PET-OMAD-S (machine-learned potential) predicts that InVC<sub>2</sub> (space group R3m) ((11-20) plane strained biaxially by +3%) has an energy difference ΔE with respect to the unstrained lattice of 16.56 meV atom⁻¹ and a direction-averaged in-plane stress σ<sub>ip</sub> (positive for tension) of 6.164 GPa. PET-OMat-S (machine-learned potential) gives Na<sub>2</sub>ZnBr<sub>4</sub> (space group Pnma) ((001) plane strained biaxially by -1.6%) a mean atomic volume of 30.7 Å^3/atom. Experimentally, unstrained Na2ZnBr4 (Pnma) has a volume of 29.81 Å³/atom (diffraction). GGA-PBEsol predicts that rock-salt PbTe (space group Fm-3m) has a mean atomic volume of 33.3 Å^3/atom. In experiments on PbTe (Fm-3m), the volume is 33.60 Å³/atom (diffraction). revPBE gives MnCoAs<sub>4</sub> (space group P2/m) a density of states within about 0.2 eV of the Fermi energy of 0.362 states/eV per atom, a DOS spin polarization near E<sub>F</sub> of -60.15 % and a largest local magnetic moment (spin contribution) of 0.633 Bohr magnetons. RPBE predicts that BaSrGa<sub>8</sub> (space group C2/m) (ε_[100] = +2%, uniaxial) has a mean atomic volume of 24.0 Å^3/atom. GGA-PBEsol predicts that RuIrCo (space group P3m1) (P = 6 GPa) has a lattice parameter along the a axis of 2.626 angstrom, a lattice parameter c of 6.283 angstrom, a crystallographic density D<sub>x</sub> of 15.58 g/cm^3, a mean distance to the closest neighbouring atom of 2.536 angstrom, a minimum first-shell coordination distance d<sub>min</sub> of Co of 2.517 angstrom and a maximum first-shell Co–neighbour separation r<sub>max</sub> of 2.626 angstrom. GGA-PBEsol gives FeTaO<sub>2</sub>Te<sub>2</sub> (space group P2/m) a magnetization M of 0.00 Bohr magnetons per atom. AM05 predicts that ThNiSn (space group F-43m) has a softest optical mode frequency at q = 0 (negative if unstable) of 149.3 cm^-1. AM05 predicts that SnSi<sub>3</sub>O<sub>8</sub> (space group P3m1) has a directionally averaged hole effective mass (harmonic mean) of 1.958 m0. MACE-MPA-0 (machine-learned potential) predicts that Al4P3As (space group Cm) (+1.2% biaxial strain in the (001) plane) has a mean atomic volume of 21.5 Å^3/atom. optB88-vdW predicts that WRuIrCo (space group Pmmm) (ε_[100] = -0.75%, uniaxial) has a softest optical mode frequency at q = 0 (negative if unstable) of 84.45 cm^-1. GGA-PBEsol gives CoTiAl2 (space group R3m) (on the lattice of CoCuAl2) a mean distance to the closest neighbouring atom of 2.485 angstrom and an average distance from the Ti site to its 12 nearest neighbors of 2.640 angstrom. GGA-PBEsol gives SiGe (space group P-3m1) (-1.2% biaxial strain in the (0001) plane) (remark: doubtful: the gap is so narrow that the bands may be crossed or inverted) a computed smallest valence-to-conduction band gap at the same k-point of 0.463 eV. rVV10 predicts that Sr<sub>2</sub>ZrSnO<sub>6</sub> (space group Fm-3m) has an average electron effective mass of 0.37 m0. rSCAN predicts that ScZnGe (space group P-62m) has a computed E<sub>gap</sub> of 0.00 eV. r²SCAN gives Hf2Nb2Mo2C5 (space group Cm) (+1.6% biaxial strain in the (001) plane) a density of states within about 0.4 eV of the Fermi energy of 0.340 states/eV per atom, an energy difference ΔE with respect to the unstrained lattice of 9.066 meV atom⁻¹ and a direction-averaged in-plane stress σ<sub>ip</sub> (positive for tension) of 7.253 GPa.